ordered Ge0.75Sn0.25 in #115
functional: PET-OMat-S (machine-learned potential)
enthalpy of formation: 0.04 eV/atom

VOF3 in #14, +1.5% equibiaxial strain in (010), other strain components zero
functional: PBE+D3(BJ)
hole effective mass (harmonic mean over directions): 6.707 m0
strain energy: -0.137 meV per atom
average in-plane normal stress (+ tensile, − compressive): 0.594 GPa

ordered NiGe0.125Si0.875 in #6, under biaxial strain of -1.5% in the (100) plane
functional: SevenNet-0 (machine-learned potential)
atomic volume: 12.3 Å³ per atom

CaCuP in #194, under biaxial strain of -1.5% in the (0001) plane
functional: DFT (PBE)
remark: doubtful
electronic DOS in a window of about ±0.2 eV centered on the Fermi energy: 0.156 states/eV per atom

LuScO3 in #62
functional: DFT (PBE)
mass per unit volume: 7.249 g cm⁻³
average distance from each atom to its closest neighbor: 2.122 Å
a: 5.693 Å
b-axis lattice constant: 7.999 Å
c lattice constant: 5.390 Å
average of the 8 shortest interatomic distances from the Lu site: 2.477 Å

half-Heusler NbRuSb
functional: MACE-MPA-0 (machine-learned potential)
lowest optical-branch frequency at the BZ center (negative for an imaginary mode): 186.4 1/cm

SbGa2AlN4 in #6
functional: DFT (PBEsol)
average of the 4 shortest interatomic distances from the Sb site: 2.243 Å

WS3 in Pm-3m, +1.2% biaxial strain in the (111) plane
functional: optB88-vdW
remark: without LO-TO splitting
maximum zone-center phonon frequency (no LO-TO splitting): 350 1/cm

In4N2PSb in #8, under biaxial strain of +2% in the (001) plane
functional: DFT (PBEsol)
atomic volume: 22.2 Å³ per atom

ZnO in #194
functional: r2SCAN meta-GGA
remark: doubtful: it includes the strain energy of another functional's geometry
energy relative to zinc blende: 283.1 meV per atom

Sb2PCl2I, nanosheet
functional: revPBE+D3(BJ)
IP: 4.89 eV

La2CoO4 in #64, Cmce symmetry prior to optimization
functional: SevenNet-l3i5 (machine-learned potential)
atomic volume: 14.1 Å³ per atom
measured: volume 13.50 Å³/atom (diffraction)

WReS3Se in #156
functional: PBE+D3(BJ)
a: 3.217 Å
c lattice constant: 12.05 Å
mass per unit volume: 8.384 g cm⁻³
average distance from each atom to its closest neighbor: 2.422 Å

Rb2LiFeF6 in #164
functional: AM05
atomic volume: 15.9 Å³ per atom
measured: Rb2LiFeF6 (R-3m): volume 14.37 Å³/atom (diffraction)

ordered In1.5Ga0.5O3 in #146, [11-20]–[0001] shear strain: +3%
functional: DFT-LDA
remark: doubtful
hole effective mass (harmonic mean over directions): 1.579 m0

Ho in #194
functional: MS2
atomic volume: 32.3 Å³ per atom
measured: volume 31.12 Å³/atom (diffraction)

LiScTa in #194
functional: DFT (PBE)
enthalpy of formation: 0.37 eV/atom

Li4AgF5 in #139
functional: DFT (PBEsol)
atomic volume: 10.5 Å³ per atom

Pb2TiSnO6 in #25, external pressure of 4 GPa
functional: DFT (PBEsol)
a: 3.970 Å
b-axis lattice constant: 7.882 Å
c lattice constant: 4.075 Å
mass per unit volume: 8.816 g cm⁻³
average distance from each atom to its closest neighbor: 2.039 Å
minimum distance from Sn to its nearest neighbors: 1.985 Å

C, sheet, +1% uniaxial strain in its plane, at right angles to a shortest lattice vector
functional: LCBOP (force field)
remark: without LO-TO splitting
maximum zone-center phonon frequency (no LO-TO splitting): 1510 1/cm

In6TeSSe4 in #8, under biaxial strain of -3.6% in the (001) plane
functional: PBE+D3(BJ)
longest center-to-vertex distance in the S coordination polyhedron: 2.578 Å
strain component in the direction normal to (001): 8.902 %

ordered Ge0.5Si0.5O2 in #4, under biaxial strain of +1.5% in the (001) plane
functional: DFT (PBE)
longest center-to-vertex distance in the Ge coordination polyhedron: 1.769 Å
strain component in the direction normal to (001): -0.246 %

rhombohedral LiNbO3 in #161, external pressure of 1.5 GPa
functional: DFT (PBEsol)
atomic volume: 10.4 Å³ per atom
measured: LiNbO3 (R3c) at ambient pressure: volume 10.62 Å³/atom (300 K, diffraction)

TaNbO5 in #11, under biaxial strain of +1.6% in the (001) plane
functional: DFT (PBEsol)
calculated E_g (direct): 2.811 eV

SnSTe, nanosheet
functional: RPBE
electronic DOS in a window of about ±0.2 eV centered on the Fermi energy: 0.403 states/eV per atom

ordered Ba0.5Ca0.5RuO3 in #123
functional: DFT (PBE)
mass per unit volume: 6.252 g cm⁻³
average distance from each atom to its closest neighbor: 2.138 Å
a: 3.987 Å
c lattice constant: 7.948 Å
average of the 6 shortest interatomic distances from the Ru site: 1.993 Å

LaInGa in #187, under biaxial strain of +0.75% in the (10-10) plane
functional: PBE+D4
electronic DOS in a window of about ±0.2 eV centered on the Fermi energy: 0.552 states/eV per atom
avg. Fermi velocity v_F: 4.972 10⁵ m/s

ordered In0.5Al0.5Y2N3 in #156
functional: DFT (PBEsol)
mass per unit volume: 4.992 g cm⁻³
average distance from each atom to its closest neighbor: 2.142 Å
a: 3.667 Å
c lattice constant: 16.61 Å
average of the 4 shortest interatomic distances from the Y site: 2.227 Å

NiCoZnSi in #216, external pressure of 6 GPa
functional: PET-OMat-S (machine-learned potential)
remark: without LO-TO splitting
maximum zone-center phonon frequency (no LO-TO splitting): 302 1/cm

ScPb2SbO6 in P4/mmm, -3% uniaxial strain along [110], other dimensions held
functional: DFT (PBEsol)
hole effective mass (harmonic mean over directions): 0.492 m0
strain energy: 12.65 meV per atom
applied uniaxial stress (σ > 0 for tension): -10.23 GPa

Cu2AsCl in #156
functional: revPBE
calculated E_g: 0.00 eV

α-BeO
functional: r2SCAN meta-GGA
atomic volume: 7.0 Å³ per atom
measured: volume 6.90 Å³/atom (diffraction)